Computed values

formula & symmetry & system & theory & remark & highest zone-center phonon frequency [cm-1] & lab value \\
\hline
Al2AsBi & C222 & - & PBEsol & without LO-TO splitting & 351 & - \\
LiICl₂ & P6₃/mmc, #194 & - & PBEsol+D4 & without LO-TO splitting & 305 & - \\
MoIn₄ & Im-3m, #229 & - & MACE-MPA-0 (machine-learned potential) & without LO-TO splitting & 208 & - \\
ordered HgS₀.₄Se₀.₆ & Imm2, #44 & - & Stillinger-Weber (force field) & without LO-TO splitting & 337 & - \\
Zr2CdN & Cmcm & - & PBEsol & without LO-TO splitting & 540 & - \\
ScAl₅N₆ & P3m1, #156 & -3% biaxial strain in the (0001) plane & r2SCAN & without LO-TO splitting & 894 & - \\
Bi₄SOSe₂Cl₄ & Cm, #8 & +3% uniaxial strain along [001] & PET-OMat-S+D3(BJ) (machine-learned potential) & doubtful: it relaxed to a cell whose proportions differ from the given one's by over 8%; without LO-TO splitting & 432 & - \\
beta-indium(II) selenide & P6₃/mmc, #194 & +1% uniaxial strain along [11-20] & r²SCAN+D3(BJ) & without LO-TO splitting & 227 & unstrained InSe (P63/mmc): highest zone-centre phonon 227 cm⁻¹ (micro-Raman at room temperature) \\
VNb₆In & Pm-3, #200 & - & SevenNet-0 (machine-learned potential) & without LO-TO splitting & 235 & - \\
YbMn₂Sb₂ & P-3m1, #164 & - & r2SCAN & without LO-TO splitting & 199 & - \\
CsC₂O₂ & C2/m, #12 & +1.2% uniaxial strain along [010] & PBEsol & without LO-TO splitting & 1773 & - \\
V4CrFe & P4/mmm & -1% biaxial strain in the (001) plane & PBEsol & without LO-TO splitting & 348 & - \\
Hf₂V₃Cu & R-3m, #166 & - & MACE-MPA-0 (machine-learned potential) & without LO-TO splitting & 250 & - \\
Rh5Ru & P4/mmm & - & PBEsol & without LO-TO splitting & 243 & - \\
Pb₃SnSe₃Te & R3m, #160 & - & HSE06 & without LO-TO splitting & 152 & - \\
Bi3InS6 & R3m & +3% biaxial strain in the (0001) plane & r²SCAN+D3(BJ) & without LO-TO splitting & 259 & - \\